First-principles data

Within PBEsol, Hf2ZrNbO8 in P-4m2, no. 115 is found to have a formation energy from the elements of -3.31 eV atom⁻¹. CaMg2As2 in P-3m1, no. 164 ((0001)-plane biaxial strain: +0.8%) was studied in PBEsol, where its ε(0) equals 16.0. Within PBE+U, Eu14Ga3As9P3 in R3, no. 146 is found to have a formation energy from the elements of -1.03 eV atom⁻¹. Within PBEsol, Cu3Mg2CdP4 in P-42m is found to have an average DOS within approximately ±0.2 eV of the Fermi level of 0.485 states/eV per atom. Hf2VMoSi4 in Pmmm was studied in PBE, where its crystallographic density D_x equals 8.191 g/cc, its average distance from each atom to its closest neighbor equals 2.571 angstrom, its unit cell dimension a equals 3.659 angstrom, its b equals 4.565 angstrom, its c equals 7.479 angstrom and its avg. NN distance at the V site (4 neighbors) equals 2.504 angstrom. Within r2SCAN, Hf2ZrSe4Te2 in P3m1 (+1% biaxial strain in the (0001) plane) is found to have an average DOS within approximately ±0.2 eV of the Fermi level of 0.183 states/eV per atom. Within PBEsol, Sr2ZrPbO6 in P4/mmm, no. 123 (remark: doubtful) is found to have a m_h* (harmonic average over directions) of 1.341 mₑ. Within PBE, FeCl2 in P42/mnm (remark: not the ground state) is found to have a unit cell dimension a of 5.946 angstrom, a c of 3.578 angstrom, a crystallographic density D_x of 3.328 g/cc, an average distance from each atom to its closest neighbor of 2.443 angstrom, a minimum first-shell distance around Cl of 2.443 angstrom and a maximum first-shell bond length around chlorine of 2.540 angstrom. As measured, FeCl2 (hexagonal, R-3m) has a density of 3.16 g/cm³ (298 K). KTlAl2Cl8 in Cmmm was studied in vdW-DF-cx (remark: without LO-TO splitting), where its top zone-centre optical mode equals 398 cm-1. ordered AlP0.25As0.75 in Amm2, no. 38 was studied in GW (G0W0@PBEsol), where its calculated bandgap equals 1.90 eV. Li2CuInAs2 in R3m, no. 160 (pressurized to 10 GPa) was studied in PBE, where its average DOS within approximately ±0.2 eV of the Fermi level equals 0.035 states/eV per atom. FeCoNi2B2 in Fmm2, no. 42 (+2.4% strain along [010], no Poisson relaxation) was studied in PBEsol, where its calculated bandgap equals 0.00 eV. Within r2SCAN, ordered Ta0.5Nb0.5Ru in P4mm, no. 99 (pressurized to 2 GPa) is found to have a V/N of 15.7 Å³ per atom. Within PBEsol, ordered In0.5Ga0.25Al0.25As in Pmm2, no. 25 ((010)-plane biaxial strain: +2.4%) is found to have a unit cell dimension a of 4.253 angstrom, a b of 4.098 angstrom, a c of 12.05 angstrom, a crystallographic density D_x of 4.950 g/cc, an average distance from each atom to its closest neighbor of 2.550 angstrom and a minimum first-shell distance around Ga of 2.502 angstrom. Within MS2, Ga4B2N3As3 in Cm is found to have a calculated bandgap of 0.00 eV. MoZrSe4 in P-6m2, no. 187 was studied in rev-vdW-DF2, where its V/N equals 22.7 Å³ per atom. ordered In0.5Ga0.5Sb in F-43m, no. 216 was studied in PET-MAD-S 1.6 (machine-learned potential), where its longitudinal sound speed in the polycrystalline material equals 3.692 km/s, its transverse sound velocity v_t of the polycrystalline aggregate equals 2.072 km/s and its θ_D from elastic constants equals 216.2 K. CrZn2Te3 in Imm2, no. 44 (pressurized to 3 GPa) was studied in PBE, where its V/N equals 28.1 Å³ per atom. aurous bromide in I41/amd, no. 141 was studied in PBE+D3, where its m_h* (harmonic average over directions) equals 0.741 mₑ. Bh CoPt in P-6m2, no. 187 was studied in LDA, where its average DOS within approximately ±0.2 eV of the Fermi level equals 1.013 states/eV per atom, its average Fermi velocity equals 3.602 10⁵ m/s, its degree of spin polarisation around E_F equals -63.56 % and its maximum local spin moment equals 1.857 Bohr magnetons. In the lab, CoPt (P4/mmm) shows an ordered moment of 1.7 μB (powder, for Co, neutron diffraction). AgMn2BiO4 in P4/nmm, no. 129 was studied in PBE+U, where its maximum local spin moment equals 4.530 Bohr magnetons. ordered Zr0.5Ti0.5Cu in Pmma, no. 51 was studied in PET-OMat-S (machine-learned potential), where its formation energy from the elements equals -0.07 eV atom⁻¹. ordered GaAl0.5In0.5NAs in P3m1, no. 156 was studied in r2SCAN+rVV10, where its average DOS within approximately ±0.2 eV of the Fermi level equals 0.173 states/eV per atom. ordered In0.5Ga0.5N in P3m1, no. 156 ((0001)-plane biaxial strain: +1%) was studied in HSE06@PBE, where its calculated bandgap equals 1.13 eV. Measurements on In0.5Ga0.5N (alloy, wurtzite, P63mc) find a band gap of 1.75 eV (film, 295 K, optical absorption).